DFT results

At the DFT-r2SCAN level, Rh₂CoSc₅ [Pbam] shows a V/N of 18.0 Å³ per atom.
According to DFT-r2SCAN, SnCaB₁₂ [Fm3̄m] has an average atomic basin volume of calcium from Bader analysis of 13.3 Å^3, an average atomic basin volume of tin from Bader analysis of 19.5 Å^3 and an average atomic basin volume of boron from Bader analysis of 9.3 Å^3.
According to r2SCAN+rVV10, GdLiTe₂ [R3̄m] has a stiffness coefficient c11 of 73.2 GPa, a stiffness coefficient c12 of 21.1 GPa, a stiffness coefficient c13 of 19.9 GPa, a stiffness coefficient c33 of 56.8 GPa, a stiffness coefficient c44 of 17.3 GPa and a stiffness coefficient c14 of 0.9 GPa.
At the DFT-r2SCAN level, Cr4Fe [C2/m] shows a formation energy per atom of 0.16 eV/atom.
At the r2SCAN+rVV10 level, Sn₃Se₂S [Immm] shows a closest Sn–S contact distance of 2.90 Å and a closest Sn–Se contact distance of 2.96 Å.
According to r2SCAN+rVV10, C₆H₁₅BrN₂O₄ [P2₁] has an electron density-of-states effective mass of 13 mₑ, a Nc at room temperature of 1.1e+21 per cm³, an energy of the next conduction band above the lowest one of 0.00 eV, a hole effective mass of 9.7 mₑ, a density-of-states mass md* for holes of 8.0 mₑ and a Nv at room temperature of 5.7e+20 per cm³.
According to DFT-r2SCAN, ZnPt₁₂Ni₃ [P4/mmm] has a calculated Eg^SOC of 0.00 eV.
At the DFT-r2SCAN level, Sn₄FeMg [I4/mcm] shows a maximum spin moment within an atomic sphere of 2.48 μB.
At the r2SCAN+rVV10 level, ScTe₃ [Cmcm] shows an absorption cross section per unit volume of a small sphere in water from 400 to 700 nm of 15 μm²/μm³ and an absorption cross section per unit volume of a small sphere in water from 700 to 1350 nm of 3.3 μm²/μm³.
At the r2SCAN+rVV10 level, Bi₂SrBa₂ [Cmc2₁] shows a Pugh ratio (K/G) of 2.01, a speed of longitudinal sound waves of 2.41 km/s, a transverse acoustic velocity of 1.32 km/s, an average speed of sound of 1.47 km/s, a Debye temperature of 123 K and a κ_min of 0.22 W/mK.
Experimentally, Pt7Sm3Sb4 (C2/m) has a volume of 20.12 Å³/atom (diffraction). According to DFT-r2SCAN, Pt₇Sm₃Sb₄ [C2/m] has a V/N of 20.6 Å³ per atom.
According to DFT-r2SCAN, Sr2Ga2Sn3 [C2/m] has a bandwidth of hyperbolic dispersion of 0.00 eV and an avg. Im ε_inter for λ from 800 to 2500 nm of 35.
According to DFT-r2SCAN, Al₂Cu₉Zr₃ [Immm] has an absorptive part of the interband relative permittivity at 3 eV of 11 and an absorptive part of the interband relative permittivity at 5 eV of 8.2.
According to DFT-r2SCAN, InPt₄Sr₂As₃ [P4̄m2] has a formation energy per atom of -0.81 eV/atom.
According to DFT-r2SCAN, Zn₂Au₆Ag [C2/m] has an EFG Vzz (Ag) of 5.96 ×10²¹ V/m², an asymmetry parameter η of the Ag EFG tensor of 0.96, an EFG Vzz (Zn) of -1.72 ×10²¹ V/m², an asymmetry parameter η of the Zn EFG tensor of 0.77, a Zn NQCC (absolute value) of 5.07 MHz and a highest ν_NQR(Zn) of 1.39 MHz.
According to DFT-r2SCAN, Rh₂YGe₂ [I4/mmm] (remark: metallic, and in good metals electrons carry most of the heat) has an electron thermal conductivity ke at room temperature (WF law) of 28 W/mK, a Pugh ratio (K/G) of 2.03, a speed of longitudinal sound waves of 5.35 km/s, a transverse acoustic velocity of 2.92 km/s, an average speed of sound of 3.26 km/s, a Debye temperature of 374 K and a κ_min of 0.93 W/mK.
According to DFT-r2SCAN, SrSc2S4 [Cmcm] has a stiffness coefficient c44 of 36.4 GPa, a stiffness coefficient c55 of 41.4 GPa and a stiffness coefficient c66 of 54.9 GPa.
At the r2SCAN+rVV10 level, Sr₆Sb₂AsSe [P2₁/c] shows a per-atom electron population of the occupied As(4p) states of 5.0, an occupied As 4p band centre relative to EF of -2.26 eV, a per-atom electron population of the occupied Se(4p) states of 5.4 and an occupied Se 4p band centre relative to EF of -4.08 eV.
According to DFT-r2SCAN, Zn₃PtBa₄ [Pmm2] has a color coordinate L* of 78, an a* of -2, a b* coordinate in CIELAB colour space of 19 and a chroma C* of 19.
At the r2SCAN+rVV10 level, GaPtCa₂ [R3m] (remark: metallic, and in good metals electrons carry most of the heat) shows a Pugh ratio (K/G) of 2.56, a speed of longitudinal sound waves of 3.13 km/s, a transverse acoustic velocity of 1.59 km/s, an average speed of sound of 1.78 km/s, a Debye temperature of 173 K and a κ_min of 0.38 W/mK.
According to DFT-r2SCAN, PbK₂As₂O₇ [R32] has a conduction-band effective mass parallel to the ab plane of 0.58 mₑ and a me* along c of 0.45 mₑ.
According to DFT-r2SCAN, Sn₃P₄ [C2/m] has an absorptive part of the interband relative permittivity at 3 eV of 16 and an absorptive part of the interband relative permittivity at 5 eV of 10.
At the r2SCAN+rVV10 level, La6SiSe2S3 [C2/m] shows an average La Bader charge of 1.57 e, an average Si Bader charge of -1.91 e, an average Se Bader charge of -1.46 e and an average S Bader charge of -1.54 e.
At the r2SCAN+rVV10 level, Bi₂Se₂S [R3̄m] shows a pressure derivative of the band gap of -141 meV/GPa, a calculated V(dE_g/dV) of 4.39 eV, a calculated change in the smallest direct energy gap per unit volumetric strain of 4.39 eV and a bulk modulus of elasticity of 31.1 GPa.
According to r2SCAN+rVV10, C10H6CuN4NiS4 [P42/mmc] has an E_hull of 326 meV per atom, a cohesive energy (E_coh) of 4.94 eV/atom and a density of 1.94 g/cm^3.
According to DFT-r2SCAN, In₃Pt₂PdZr₃ [P6̄2m] has a DOS at the Fermi level of 0.28 per eV per atom.
At the DFT-r2SCAN level, Bi₂GaZr₆ [P6̄2m] shows a shear modulus of 54.0 GPa, an E-modulus of 139 GPa, a Poisson's ratio of 0.28, a density of 8.36 g/cm^3, a bulk modulus of elasticity of 106 GPa and a Ranganathan–Ostoja-Starzewski anisotropy index of 0.18.
At the DFT-r2SCAN level, NiAgSe₃ [C2/m] shows a volume scaling exponent of the magnetic moment of 4.24 and a bulk modulus of elasticity of 70.0 GPa.
At the DFT-r2SCAN level, VNb₂Ge₂ [P4/mbm] shows a Nb local moment of -0.16 μB and a V local moment of 1.19 μB.
According to DFT-r2SCAN, PdBiCa₂O₆ [P2₁/c] has a DOS at the Fermi level of 0.23 per eV per atom.
According to DFT-r2SCAN, PaO₂ [Fm3̄m] has a stiffness coefficient c11 of 415 GPa, a stiffness coefficient c12 of 123 GPa and a stiffness coefficient c44 of 91.7 GPa.
At the DFT-HSE06 level, MnMg₄O₅ [C2/m] shows a calculated bandgap energy of 4.12 eV.